Formula & Symmetry & System & Method & Remark & Result & observed \\
\hline
tetragonal SrSnO3 & I4/mcm & - & PBEsol & - & atomic volume 13.2 Å3/atom & SrSnO3 (Pnma): volume 13.13 Å³/atom (diffraction) \\
Pd3CoPtNi7 & Pmm2, No. 25 & - & PBEsol & - & density of states N(E) averaged over approximately E_F ± 0.4 eV 1.410 states/eV per atom; spin polarization ratio near the Fermi energy -63.61 %; maximum local spin moment 1.915 Bohr magnetons & - \\
ScPd2Ga4 & R-3m, No. 166 & - & HSE12s & - & density of states N(E) averaged over approximately E_F ± 0.2 eV 0.289 states/eV per atom & - \\
C20H20AsF6O4S12 & P-1, No. 2 & at 1 GPa & rVV10 & - & atomic volume 11.2 Å3/atom & C20H20AsF6O4S12 (P-1) at ambient pressure: volume 12.47 Å³/atom (293 K, diffraction) \\
In2AgSb & P4/mmm, No. 123 & - & HSE06 & - & density of states N(E) averaged over approximately E_F ± 0.2 eV 0.340 states/eV per atom; average electron speed at the Fermi level 10.19 10⁵ m/s & - \\
MgSc2Fe & P4/mmm & -1% biaxial strain in the (001) plane & r2SCAN & doubtful & average electron speed at the Fermi level 3.530 10⁵ m/s & - \\
TaMnCoAl & F-43m, No. 216 & +0.8% biaxial strain in the (110) plane & GAM & doubtful: the gap is so narrow that the bands may be crossed or inverted & theoretical E_g^dir 0.029 eV & - \\
BaSr4Y4 & I4/mmm, No. 139 & - & PBEsol & - & C33 26.23 GPa; C44 18.19 GPa; Voigt-Reuss-Hill Poisson ratio ν_VRH 0.302; longitudinal sound velocity v_l (polycrystalline) 2.944 km/s; polycrystalline transverse sound velocity 1.569 km/s; Debye temperature derived from elastic moduli 153.0 K & - \\
TiRh7 & Fm-3m, No. 225 & +1% biaxial strain in the (110) plane & PBEsol & - & theoretical energy band gap 0.00 eV & - \\
TiNi3Ge2 & P6_3/mmc, No. 194 & -1.6% uniaxial strain along [0001] & r2SCAN & - & unit-cell parameter a 4.020 angstrom; unit-cell parameter c 10.69 angstrom; density ρ 8.197 g/cm^3; mean nearest-neighbour (NN) spacing 2.430 angstrom; smallest first-neighbour distance of titanium 2.657 angstrom; maximum distance from Ti to its first-shell neighbors 2.807 angstrom & - \\
PbTaNO2 & P4mm, No. 99 & on the lattice of CaTaNO2 & HSE06 & - & theoretical energy band gap 1.90 eV & - \\
BaNbP2O8 & P-3m1, No. 164 & +1.12% shear strain between [0001] and [1-100] & TM & doubtful: a missing or small moment may come from starting with too little spin, or none & theoretical energy band gap 0.00 eV & - \\